DFT-r2SCAN run on Pt3Th (space group R-3m, no. 166) finished: K0 = 196 GPa
DFT-r2SCAN run on Fe2Ta13 (space group Pnnm, no. 58), (1 1 0) surface finished: r2SCAN molecular adsorption energy of CH4 = -0.29 eV
DFT-r2SCAN run on orthorhombic bismuth triborate finished: calculated E_gap = 4.51 eV; vs lab value: BiB3O6 (C2): band gap 4.55 eV (single crystal)
PBE0 run on Al2Mo2O12As (space group C2/c, no. 15) (remark: the magnetic order is undecided) finished: site magnetic moment (max.) = 0.20 μB, saturation magnetic polarisation Js = 0.04 T, lowest energy among non-FM spin configurations, referenced to FM = 0.0 meV per magnetic atom
DFT-r2SCAN run on In13Cd2Ag3Ni6 (space group P3m1, no. 156) finished: net spin moment = 0.00 μB per atom
DFT-r2SCAN run on Cr2O3 (space group Pbcn) finished: G-modulus = 124 GPa, Young's modulus (Y) = 317 GPa; vs lab value: Cr2O3 (R-3c): Young's modulus 283 GPa (bulk oxide); Cr2O3 (α-alumina structure, R-3c): shear modulus 130 GPa (polycrystal, 300 K)
DFT-r2SCAN run on MoGa7Si8O28 (space group P1, no. 1) finished: E_form = -2.52 eV/atom
an optimally tuned hybrid with spin-orbit coupling run on Lu2Be2SiO7 (space group P-421m) finished: calculated E_gap = 8.00 eV
r2SCAN+U run on Mo3V2O12 (space group P1, no. 1) finished: E_form = -2.12 eV/atom
DFT-r2SCAN run on Zr2ScN3 (space group P6_3mc, no. 186) finished: crystallographic density Dx = 6.30 g/cm3, E_compound − E_competing phases = 5 meV atom⁻¹, cohesive energy (E_coh) = 7.01 eV/atom, electronic DOS g(EF) = 0.13 per eV per atom
DFT-r2SCAN run on GaNb5Ge3 (space group P6_3/mcm, no. 193) finished: K0 = 182 GPa
DFT-r2SCAN run on AlGaMgO4 (space group Imma, no. 74) finished: K0 = 204 GPa